DFT results

Crystal; Symmetry; Case; Functional; Remark; Result; experiment
Al₃InP₄; P3m1, #156; (112̄0) surface, 9.9 Å thick film; DFT-LDA; -; ionization potential 5.70 eV; -
Mg₈S₆SeTe; Cm, #8; -; SevenNet-l3i5+D3(BJ) (machine-learned potential); -; formation energy per atom -1.36 eV atom⁻¹; -
zinc-blende GaAs; F-43m; neutral Cu interstitial, 32-atom cell; r²SCAN; -; "theoretical largest gap near E_F 0.771 eV; theoretical highest occupied to lowest unoccupied eigenvalue gap 0.000 eV"; undoped GaAs (F-43m): band gap 1.5 eV (0 K)
AsGa₂N; Pmn2₁, #31; (100) surface, 3.6 Å thick film; GGA-PBEsol; -; theoretical VBM–CBM gap 1.97 eV; -
Cd₂STe₂Zn; Cm, #8; (010) surface, 6.6 Å thick film; GGA-PBE; -; electron affinity (EA) 3.86 eV; -
AsHgK₂; P6₃/mmc, #194; (101̄0) surface, 9.0 Å thick film; GGA-PBEsol; -; theoretical E_g^dir 0.283 eV; -
Al₄Mg; C2/m, #12; -; MEAM (force field); -; "arithmetic mean of the Voigt and Reuss shear moduli 24.71 GPa; E_VRH 65.89 GPa"; -
Ge2Si3; C2/m; (110) surface, 7.7 Å film, hydrogen-capped; GGA-PBEsol; -; ionization potential 4.79 eV; -
Fe3CoPtNi; Amm2; (010) surface, 3.7 Å film; GGA-PBE; -; "DOS near E_F (about ±0.2 eV) 1.225 states/eV per atom; spin polarization P close to the Fermi level -72.77 %; largest on-site spin moment 3.001 Bohr magnetons"; -
Al₉BaFe₂; P6/mmm, #191; -; GGA-PBEsol; -; volume 17.7 A^3/atom; -
Mo₂S₈TaW; Pmm2, #25; neutral tantalum-on-molybdenum antisite defect (site 1 of 2), 24-atom host supercell, chemical potentials taken from the elemental phases; MACE-MPA-0 (machine-learned potential); doubtful: it includes the strain energy of another functional's geometry; energy of formation -0.42 eV; -
β-GaLiO₂; -; (100) surface, 8.1 Å thick film; HSE06@PBE; -; theoretical VBM–CBM gap 3.67 eV; bulk GaLiO2 (Pna21): band gap 5.6 eV (powder, optical band gap)
O₃Y₂; P4̄2₁c, #114; -; MACE-MPA-0 (machine-learned potential); -; formation energy per atom -3.50 eV atom⁻¹; O3Y2 (Ia-3): formation enthalpy -1906.7 kJ/mol, or -3.9523 eV/atom
Ba₂O₆ScTa; P4/mmm, #123; neutral hydrogen in an interstitial position, 30-atom host supercell, chemical potentials taken from the elemental phases; GGA-PBE; -; energy of formation 3.09 eV; -
Ru3Rh; P-6m2; neutral Rh vacancy, 36-atom cell, Ru-rich; SevenNet-0 (machine-learned potential); -; energy of formation 1.75 eV; -
BiS₃Sb₃SeTe₂; -; atomically thin sheet; HSEsol; doubtful: it includes the strain energy of another functional's geometry; E_mix (reference: BiSb₃Se₄Te₂ and BiSb₃S₄Te₂ sheets of the same type) -1.723 meV/atom; -
antiperovskite OPbSr₃; -; -; GGA-PBEsol; doubtful; "v_L (polycrystal) 3.947 km/s; aggregate shear-wave velocity V_S 2.417 km/s; Debye temperature from elastic constants 265.1 K"; -
alpha-quartz O₂Si; P3₂21, #154; -; non-SCC DFTB (tight binding); -; volume 12.3 A^3/atom; volume 12.62 Å³/atom (diffraction)
GePdPtSi; P2₁/m, #11; -; GGA-PBEsol; -; DOS near E_F (about ±0.2 eV) 0.279 states/eV per atom; -
CoNiSi4; R-3m; neutral H interstitial, 24-atom cell; GGA-PBEsol; -; maximum change in position of a host atom 0.181 angstrom; -
Al₃In₃P₂Sb₄; P3m1, #156; neutral missing phosphorus atom (next to 4 Al), 36-atom host supercell, chemical potentials taken from the elemental phases; DFT-LDA; doubtful: it includes the strain energy of another functional's geometry; energy of formation 3.10 eV; -
AlGaP₂; P3m1, #156; (112̄0) surface, 3.8 Å thick film; GGA-PBEsol; -; electron affinity (EA) 3.87 eV; -
CGe₂Si₃; P3m1, #156; (112̄0) surface, 5.4 Å thick film; GGA-PBEsol; doubtful: the reference from which the result counts may be unsound; surface formation energy 0.80 J m⁻²; -
B₂BaCuO₅; C2, #5; neutral missing oxygen atom (site 1 of 3), 27-atom host supercell; GGA-PBE; -; "average displacement of first-nearest-neighbor atoms away from the defect site -0.290 angstrom; maximum change in position of a host atom 0.671 angstrom"; -